DFT results

- AmAs in R-3m: SCAN+rVV10 (remark: not the ground state) net moment 0.0 μB per atom
- Al2Si2O7 in Fd-3m: DFT-LDA theoretical smallest direct gap 4.304 eV
- CdSr2MoO5 in Immm: vdW-DF2 theoretical band gap 0.7 eV
- CaInSn4 in Immm: r2SCAN meta-GGA reflectance at 589 nm 72.88 %, refractive index at 589 nm 2.317, extinction coefficient at 589 nm 4.813, refractive index at 193 nm 0.491, extinction coefficient at 193 nm 2.083
- Zr3V in Cmcm: vdW-DF2 theoretical band gap 0.0 eV
- defect pyrochlore PbSnO3: r2SCAN meta-GGA volume 15 Å³ per atom [lab value: volume 15.39 Å³/atom (diffraction)]
- CdPbTe2 in P4/mmm: PET-OMAD-S (machine-learned potential) elastic constant C44 11.24 GPa, Poisson's ratio (Hill average) 0.299, longitudinal speed of sound in a polycrystal 3.043 km/s, transverse speed of sound in a polycrystal 1.628 km/s, elastic Debye temperature 173.6 K
- Ta4Os2NiPdSn4 in I-4, (001) plane strained biaxially by -1.5%: GGA-PBEsol mean electron mass 0.61 electron masses
- Ag4InBi in F-43m: HSE06 hybrid DFT (remark: doubtful) transverse speed of sound in a polycrystal 1.194 km/s, elastic Debye temperature 145.5 K
- CoIr2Pd2 in I4/mmm: r2SCAN meta-GGA (remark: doubtful: two programs disagree under PBEsol) net moment 0.8 μB per atom
- Ti4InO3 in P63/mmc: MACE-MPA-0 (machine-learned potential) bulk modulus 151 GPa
- C3H3N7O3 in P-1, (100) plane strained biaxially by -1.6%: rVV10 volume 10 Å³ per atom [lab value: unstrained C3H3N7O3 (P-1): volume 10.86 Å³/atom (150 K, diffraction)]